| Formula | Space group | Case | Method | Remark | Result | measured |
|---|---|---|---|---|---|---|
| TaV4WC6 | P-6 | -0.8% biaxial strain in the (0001) plane | DFT-r2SCAN | - | mean atomic volume 9.7 Å3/atom | - |
| Ge2SeS | Pmc21 | - | rev-vdW-DF2 | - | enthalpy of formation -0.31 eV atom⁻¹ | - |
| WSi$_{2}$C$_{3}$ | P3m1, No. 156 | - | DFT-PBE | - | mean atomic volume 11.3 Å3/atom | - |
| AlGa$_{3}$P$_{3}$Sb | P3m1, No. 156 | - | DFT (LDA) | - | calculated bandgap 0.00 eV | - |
| barium aluminum tantalate (Ba$_{2}$AlTaO$_{6}$) | Fm-3m, No. 225 | - | PBE0@PBE | - | calculated minimum direct energy gap 6.136 eV | - |
| Ni$_{3}$PtGe$_{2}$Si$_{2}$ | Pm, No. 6 | +3% [001] uniaxial strain | DFT-PBEsol | - | cell parameter a 5.292 Å; lattice constant b 3.411 Å; length of lattice vector c 5.958 Å; density 8.842 g cm⁻³; mean nearest-neighbour distance 2.332 Å; d$_{min}$(Ni–first shell) 2.296 Å | - |
| GaN5O14 | I-4 | +4.5% biaxial strain in the (001) plane | rev-vdW-DF2 | - | mean atomic volume 13.2 Å3/atom | unstrained GaN5O14 (C2): volume = 12.78 Å³/atom (173 K, diffraction) |
| PZT 50/50 (Pb$_{2}$ZrTiO$_{6}$) | Amm2, No. 38 | - | DFT-HSE06 | - | calculated minimum direct energy gap 3.656 eV | - |
| Pt$_{2}$Co$_{3}$Fe | P3m1, No. 156 | - | DFT-PBE | - | net magnetization 1.36 μB/atom | - |
| ScBi2TiO6 | R3 | - | DFT-PBEsol | - | mean atomic volume 12.7 Å3/atom | - |
| Zn$_{3}$LuPAs$_{2}$ | P-6m2, No. 187 | +0.5% [0001] uniaxial strain | DFT (LDA) | - | mean atomic volume 23.7 Å3/atom | - |
| AlGa$_{3}$P$_{3}$As | Cm, No. 8 | biaxially strained by +2.4% in the (001) plane, cell otherwise fixed | PET-OMAD-S+D3(BJ) (machine-learned potential) | - | strain-induced change in total energy 12.44 meV atom⁻¹; average of the two in-plane principal stresses (tension taken as positive) 3.896 GPa | - |
| ordered AlSe$_{0.5}$S$_{0.5}$ | P6$_{3}$mc, No. 186 | - | PBEsol+D3 | - | c$_{13}$ 15.06 GPa; c$_{33}$ 51.45 GPa; c$_{44}$ 11.85 GPa; VRH Poisson's ratio 0.260 | - |
| CdHgCs$_{4}$Te$_{2}$ | R-3m, No. 166 | under biaxial strain of -2% in the (0001) plane | DFT-PBE | - | electron effective mass 0.32 mₑ | - |
| SnNa$_{4}$O$_{3}$ | Cc, No. 9 | - | DFT-r2SCAN | - | mean atomic volume 16.5 Å3/atom | - |
| TaYB$_{4}$ | Pmmm, No. 47 | - | DFT-r2SCAN | - | electronic density of states near the Fermi level (within about 0.2 eV) 0.115 states/eV per atom | - |
| Ga3TeSeS | - | sheet | PBE0@PBE | - | electron affinity χ 3.23 eV | - |
| MoWV$_{2}$Te$_{8}$ | P3m1, No. 156 | under biaxial strain of -1% in the (0001) plane | rev-vdW-DF2 | - | strain perpendicular to the (0001) plane 0.737 % | - |
| ZnCdGe$_{4}$O$_{10}$ | Amm2, No. 38 | under biaxial strain of -0.8% in the (001) plane | DFT-PBEsol | doubtful | direction-averaged hole mass m$_{h}$ (harmonic mean) 1.271 mₑ | - |
| ordered Mg$_{0.5}$Zn$_{0.5}$O | P3m1, No. 156 | -2% [0001] uniaxial strain | rigid-ion Morse (force field) | - | mean atomic volume 11.8 Å3/atom | - |
| InScYN$_{3}$ | P3m1, No. 156 | - | DFT (LDA) | - | electron effective mass 0.46 mₑ | - |
| Sn$_{2}$LaRbO$_{6}$ | P4/mmm, No. 123 | - | SevenNet-l3i5 (machine-learned potential) | - | enthalpy of formation -2.09 eV atom⁻¹ | - |
| potassium tungstate (K$_{2}$WO$_{4}$) | C2/m, No. 12 | under biaxial strain of +1.6% in the (001) plane | DFT-PBEsol | without LO-TO splitting | top zone-centre optical mode 921 cm-1 | unstrained K2WO4 (C2/m): highest zone-centre phonon = 927 cm⁻¹ (powder, Raman spectroscopy) |
| AgScI$_{4}$ | P2/m, No. 10 | - | DFT (LDA) | - | calculated bandgap 0.62 eV | - |